Compound  Symmetry  System  Method  Remark  Result  experiment
SrMgF4  P4/mmm  -  DFT (PBE)  -  orientationally averaged effective hole mass (harmonic average) 2.156 m_0  -
MoP  P-6m2  -  rSCAN  -  atomic volume 14.4 Å^3/atom  volume = 14.35 Å³/atom (diffraction)
AlN  P63/mmc  starting prototype: NiAs  GW (G₀W₀@PBE)  -  calculated direct band gap 6.539 eV  AlN (F-43m): smallest direct gap = 5.93 eV (film, spectroscopic ellipsometry)
MgCu2-type SrAl2  Fd-3m  -  DFT (PBEsol)  -  E_form -0.28 eV/atom  -
Ag2MgGeS4  I-4  -  PBE0@PBE  -  calculated direct band gap 3.005 eV  -
Gd3CSb  Pm-3m  +4.5% shear strain between [110] and [001]  DFT (PBE)  doubtful  electronic density of states near the Fermi level (within about 0.2 eV) 0.885 states/eV per atom; degree of spin polarisation around EF -29.56 %  -
AgAl3  C2/m  biaxially strained by +0.8% in the (001) plane  DFT (PBEsol)  doubtful: the k-mesh, or the interpolation on it, may be too coarse  electronic density of states near the Fermi level (within about 0.2 eV) 0.319 states/eV per atom  -
Zr4Cr3N7  C2/m  -  DFT-LDA  doubtful: it includes the strain energy of another functional's geometry  E_form -1.58 eV/atom  -
BeZnSeTe  P3m1  biaxially strained by +1.5% in the (0001) plane  HSE06@PBE  -  calculated direct band gap 2.107 eV  -
FeNi3  Cmmm  constrained to the PdNi3 lattice  DFT (PBE)  -  magnetization M 1.20 μ_B/atom  unstrained FeNi3 (Cu3Au type, Pm-3m): saturation moment per atom = 1.2 μB (ordered, approximate)
HfTiFe2H2  Amm2  -  r2SCAN meta-GGA  doubtful  magnetization M 0.38 μ_B/atom  -
Fe3Al3S4O4  R3m  -  PET-OMat-S (machine-learned potential)  -  elastic constant C44 48.17 GPa  -
VCo2  P-3m1  -  DFT (PBE)  -  atomic volume 11.5 Å^3/atom  -
ZrNb3Al2C2  P3m1  -  r2SCAN meta-GGA  -  electronic density of states near the Fermi level (within about 0.2 eV) 0.372 states/eV per atom  -
ReNiAs  F-43m  -  DFT (PBEsol)  -  atomic volume 14.7 Å^3/atom  -
B20 NiSi  -  -  DFT (PBE)  -  atomic volume 11.5 Å^3/atom  NiSi (Pnma): volume = 12.09 Å³/atom (diffraction)